First-principles data

| formula | space group | theory | result | observed |
|---|---|---|---|---|
| cubic CrMnCoGa | F-43m | r²SCAN | chromium site moment -3.06 μ_B; manganese site moment 3.41 μ_B; cobalt site moment 1.14 μ_B | - |
| monoclinic NaPtVO5 | C2/c | r²SCAN | platinum site moment 0.04 μ_B; vanadium site moment -0.04 μ_B | - |
| rhombohedral Mg2Co3Sn | R-3m | r²SCAN | magnesium site moment -0.06 μ_B; cobalt site moment 1.78 μ_B | - |
| Re2Co21B6 | Fm-3m | r²SCAN | rhenium site moment 0.03 μ_B; boron site moment -0.07 μ_B | - |
| rhombohedral CrPu(BO3)2 | R-3 | r2SCAN+U | chromium site moment 2.49 μ_B; plutonium site moment 4.48 μ_B | - |
| monoclinic NaCa2PuBr8 | P2/m | r2SCAN+rVV10 | plutonium site moment 4.80 μ_B | - |
| monoclinic Sc4ZrRh | C2/m | r²SCAN | zirconium site moment -0.17 μ_B | - |
| antifluorite K2IrCl6 | - | r2SCAN+rVV10 | iridium site moment 0.51 μ_B; chlorine site moment 0.05 μ_B | ordered moment 0.8 μB (for Ir) |
| tetragonal UCoAs2 | P4/nmm | r²SCAN | uranium site moment 2.00 μ_B; cobalt site moment -1.52 μ_B | - |
| orthorhombic GdOs2B2 | Fddd | r²SCAN | gadolinium site moment 7.00 μ_B; osmium site moment -0.05 μ_B | - |
| tetragonal CrNi12Al3 | P4/mmm | r²SCAN | chromium site moment -2.30 μ_B | - |
| Ti3Co2Au3 | P-62m | r²SCAN | titanium site moment 0.39 μ_B; cobalt site moment -0.87 μ_B | - |
| orthorhombic MnPd6Ga5 | Cmmm | r²SCAN | manganese site moment 4.17 μ_B | - |
| orthorhombic Mg3TcN4 | Pmn2_1 | r²SCAN | technetium site moment 0.47 μ_B | - |
| La2CrRh3As4 | P-4m2 | r²SCAN | lanthanum site moment 0.03 μ_B; chromium site moment 3.20 μ_B | - |
| orthorhombic Ce3EuO4Cl4 | Pmm2 | r2SCAN+U | europium site moment 6.34 μ_B | - |
| tetragonal Sc4CoAl3 | P4/mmm | r²SCAN | cobalt site moment 1.47 μ_B | - |
| orthorhombic Na3AmTa4O12 | Amm2 | r²SCAN | americium site moment 6.17 μ_B | - |
| Fr3Mn2Br8 | R-3m | r2SCAN+U+rVV10 | manganese site moment 4.24 μ_B | - |
| perovskite-type CeRh3B | - | r²SCAN | cerium site moment 0.30 μ_B; rhodium site moment -0.05 μ_B | - |
| trigonal SrEuAg2As2 | P-3m1 | r²SCAN | europium site moment 6.89 μ_B | - |
| rhombohedral Na3La3UTe8 | R-3m | r2SCAN+rVV10 | uranium site moment 2.14 μ_B | - |
| tetragonal PaCoPN | P4/nmm | r²SCAN | protactinium site moment -0.03 μ_B; cobalt site moment 0.75 μ_B | - |
| trigonal Nb3Fe5Co3Al | P3m1 | r²SCAN | cobalt site moment 1.45 μ_B; aluminum site moment -0.08 μ_B | - |